Calculated properties

According to rev-vdW-DF2, GeBrI in #156 has a volume of 32.4 Å^3/atom.
According to DFT (PBE), Hf2ZrCrC4 in #12 has a volume of 11.8 Å^3/atom.
At the DFT (PBE) level, Sr2CaMoO6 in #225 (external pressure of 3 GPa) shows a volume of 14.1 Å^3/atom. Experimentally, Sr2CaMoO6 (P21/c) at ambient pressure has a volume of 13.79 Å³/atom (diffraction).
According to DFT (r2SCAN), Nb2TaN3 in P-6m2 has a volume of 10.8 Å^3/atom.
According to rev-vdW-DF2, NbMoSe2Te2 in #187 (+2% equibiaxial strain in (0001)) has a volume of 24.1 Å^3/atom.
According to DFT (PBEsol), CuBePI in #25 (external pressure of 1 GPa) has a volume of 19.7 Å^3/atom.
According to PET-OMat-S (machine-learned potential), NdAuAl4Ge2 in #166 (-1% equibiaxial strain in (10-10)) has a volume of 20.4 Å^3/atom.
At the DFT (r2SCAN) level, SrGaGeH in #156 shows a volume of 19.3 Å^3/atom.
At the DFT (PBEsol) level, YScGa2O6 in #164 shows a volume of 11.6 Å^3/atom.
According to SevenNet-0 (machine-learned potential), TiSn2SiO8 in #156 has a volume of 24.9 Å^3/atom.
According to DFT (PBEsol), B35 FeGe has a volume of 13.9 Å^3/atom. In experiments on FeGe (P213), the volume is 12.89 Å³/atom (diffraction).
At the DFT (PBE) level, CdHg4Se5 in I-4m2 shows a volume of 30.6 Å^3/atom.
At the DFT (PBE) level, Sr2HfNbO6 in P4/mmm (+0.75% uniaxial strain along [110]) shows a volume of 13.9 Å^3/atom.
At the PET-OMat-S (machine-learned potential) level, TaWB4 in #187 shows a volume of 9.5 Å^3/atom.
At the MACE-MPA-0+D3(BJ) (machine-learned potential) level, P-AuBr shows a volume of 27.5 Å^3/atom. Experiment gives AuBr (P42/ncm) a volume of 28.02 Å³/atom (diffraction).
According to DFT (PBE), BaPbF2Cl2 in R-3m has a volume of 27.0 Å^3/atom.
According to PET-OMAD-S (machine-learned potential), Ga4NP2Sb in #115 has a volume of 19.3 Å^3/atom.
According to PET-OMAD-S (machine-learned potential), beta′-MgAg (+3% equibiaxial strain in (001)) has a volume of 18.0 Å^3/atom. In experiments on unstrained MgAg (Pm-3m), the volume is 18.00 Å³/atom (diffraction).
According to SevenNet-0+D3(BJ) (machine-learned potential), Ti3InN in Pm-3m (+0.75% uniaxial strain along [110]) has a volume of 14.3 Å^3/atom.
At the DFT (r2SCAN) level, Zr3SiO8 in #215 (+3.6% uniaxial strain parallel to [110]) shows a volume of 10.8 Å^3/atom.
At the DFT (PBEsol) level, BaCaF2Cl2 in #166 shows a volume of 23.0 Å^3/atom.
According to PET-OMAD-S (machine-learned potential), ordered HgSe0.25Te0.75 in #160 has a volume of 33.2 Å^3/atom.
At the DFT (PBEsol) level, ScTaAl2 in #31 (+2% equibiaxial strain in (001)) shows a volume of 18.7 Å^3/atom.
At the DFT (PBEsol) level, Y2VPO8 in #119 (-3% equibiaxial strain in (001)) shows a volume of 12.0 Å^3/atom.
According to Tersoff (force field), ordered Ge0.9375Si0.0625 in #156 has a volume of 22.5 Å^3/atom.
At the GFN1-xTB (tight binding) level, Al4NP2As in R3m shows a volume of 19.3 Å^3/atom.
According to optB88-vdW, NbP in #109 (+3% uniaxial strain parallel to [001]) has a volume of 16.5 Å^3/atom.
At the DFT (PBE) level, ScAuGe in #186 (external pressure of 15 GPa) shows a volume of 17.0 Å^3/atom. Experiment gives ScAuGe (P63mc) at ambient pressure a volume of 18.34 Å³/atom (diffraction).
According to DFT (PBEsol), stannite Cu2CdSnSe4 in #121 (-2.4% equibiaxial strain in (001)) has a volume of 23.6 Å^3/atom. Measurements on unstrained Cu2CdSnSe4 (I-42m) find a volume of 24.26 Å³/atom (diffraction).
According to DFT (PBEsol), HfSiC2 in #186 has a volume of 13.0 Å^3/atom.
At the DFT (r2SCAN) level, Ti2PtNiGe2 in #115 shows a volume of 16.2 Å^3/atom.
According to PBE+D3(BJ), Rb5PH2 in P4/mmm has a volume of 36.6 Å^3/atom.